Computed values

Compound; Space group; System; Functional; Remark; Result; observed
rhombohedral WBaF₆; R3̄m; -; B3LYP; doubtful: a missing or small moment may come from starting with too little spin, or none; calculated Eg (direct) 1.881 eV; -
In3AlPSb3; Amm2; on the lattice of In3AlAsSb3; HSE; -; calculated Eg (direct) 0.320 eV; -
hexagonal KAs₄O₆Br; P6/mmm; in the unit cell of KAs₄O₆Cl; r2SCAN0; -; calculated Eg (direct) 5.626 eV; -
rhombohedral InKS₂; R3m; in the unit cell of TlInS₂; HSE; -; calculated Eg (direct) 2.979 eV; -
tetragonal AuRaSF; P4/nmm; -; HSE; -; calculated Eg (direct) 1.250 eV; -
double perovskite TaLa₂NaO₆; -; (010) in-plane biaxial strain of -1.6%; HSE12s+SOC; -; "calculated Eg (direct) 6.129 eV; ΔE vs. the undeformed cell 3.933 meV per atom; avg. in-plane stress (+ = tension) -2.944 GPa"; -
monoclinic gold monosulfide; C2/m; (100) in-plane biaxial strain of -1.5%; MS1; -; calculated Eg (direct) 1.732 eV; -
MgTe; F-43m; -; HSE; -; calculated Eg (direct) 3.251 eV; band gap = 3.5 eV (quoted in the Experimental column of Table 1)
trigonal Mg₂BaPAs; P3m1; -; TASK; -; calculated Eg (direct) 2.821 eV; -
CdI2-type silicon disulfide; -; +3.6% [112̄0]/[0001] shear strain; DD-r2SCANH; -; calculated Eg (direct) 3.120 eV; -
rhombohedral GeAs₂Te₄; R3̄m; -; r2SCAN+rVV10; -; calculated Eg (direct) 0.321 eV; -
monoclinic ZnAg₂SiSe₂S₂; C2; -; DSH; -; calculated Eg (direct) 2.908 eV; -
trigonal Be₂LiKAs₂; P3̄m1; -; GGA-PBEsol; -; calculated Eg (direct) 1.631 eV; -
α-V2O5; Pmmn; -; r2SCANh; -; calculated Eg (direct) 3.362 eV; smallest direct gap = 2.3 eV (powder, diffuse reflectance)
orthorhombic lithium hydrosulfide; Ama2; in the unit cell of LiHSe; HSE; -; calculated Eg (direct) 4.591 eV; -
rhombohedral InFrSe₂; R3̄m; -; HSE; -; "calculated Eg (direct) 1.751 eV; directional harmonic mean hole mass ⟨1/mh*⟩⁻¹ 0.578 m_e"; -
trigonal AlGa₂P₃; P3m1; -; HSE; -; calculated Eg (direct) 2.353 eV; -
orthorhombic Al₂B₃N₅; Imm2; (001) in-plane biaxial strain of +2%; TM; -; calculated Eg (direct) 3.095 eV; -
orthorhombic PbLi₂S₃; Imm2; in the unit cell of Li₂SnS₃; HSE; -; calculated Eg (direct) 2.075 eV; -
InGaBP3; Imm2; -; LMBJ; -; calculated Eg (direct) 1.156 eV; -
monoclinic GeSH₂; Cm; -; r2SCAN+rVV10; doubtful: it relaxed to a cell whose proportions differ from the given one's by over 8%; calculated Eg (direct) 2.962 eV; -
rhombohedral Zn₂CdMg₂Te₅; R3m; -; DD-RSH-CAM+SOC; -; calculated Eg (direct) 2.200 eV; -
Rb2InBiIBr5; P1; -; DD-r2SCANH+SOC; -; calculated Eg (direct) 1.036 eV; -
Al2Se2ClBr; Cm; on the lattice of Al2Te2ClBr; PBEsol+D3(BJ)-ATM; -; calculated Eg (direct) 2.724 eV; -
monoclinic Ga₂BNP₂; Cm; -; revPBE0; -; calculated Eg (direct) 2.150 eV; -
hexagonal beryllium oxide; P6₃/m; under 3 GPa; HSE; -; calculated Eg (direct) 8.422 eV; BeO (wurtzite, P63mc) at ambient pressure: band gap = 10.6 eV
CdHgZn2S4; I-42m; -; r2SCAN+D3(BJ); -; calculated Eg (direct) 1.446 eV; -
orthorhombic SnSi₂; Imm2; -; LDA; -; calculated Eg (direct) 0.602 eV; -
Re4S4Te3Se; R3m; -0.5% biaxial strain in the (0001) plane; rMS-RPBEl; doubtful: the gap is so narrow that the bands may be crossed or inverted; calculated Eg (direct) 0.632 eV; -
pyrophyllite dehydroxylate (Al₂Si₄O₁₁); -; +0.75% strain applied along the [010] axis; vdW-DF-C09; -; calculated Eg (direct) 4.426 eV; -
SrSnN2; I-42d; -; RS-DDH; -; calculated Eg (direct) 2.326 eV; -
tetragonal Sr₂Ba₂P₂O; I4/mmm; (001) in-plane biaxial strain of -1%; rSCAN; -; calculated Eg (direct) 0.842 eV; -